Compound; Space group; System; Functional; Calculated smallest direct gap [eV]; experiment
LuScAu2O6; P2/m; +4.5% biaxial strain in the (100) plane; r2SCAN+SOC; 0.473; -
AlGeO3; P-31m; -; HSE06; 5.039; -
BaZrN2; P4/nmm; -; SCAN; 1.451; smallest direct gap 1.99 eV (298 K, diffuse reflectance)
NaO2Cl; C2/c; +1% uniaxial strain along [001]; HSE06; 4.294; -
zinc-blende AlAs; -; -; r2SCAN0; 3.859; smallest direct gap 3.03 eV (zinc blende, 300 K)
MgSnBr6; R-3; -; HSE06; 2.286; -
K3In2Cl5; I4/mmm; on the lattice of K3In2Br5; r2SCAN; 2.677; -
CsTiO6Br; P312; on the lattice of CsTiO6I; PBEsol; 0.836; -
ordered CdSe0.5Te0.5; I-42d; -; LDA; 0.414; -
Mg2Cd4S3Se3; Cm; -; HSE06; 1.474; -
AlB2N3; I-4m2; +0.75% biaxial strain in the (110) plane; HSE12; 5.428; -
thortveitite-type Y2Si2O7; -; -; rev-vdW-DF2; 4.755; -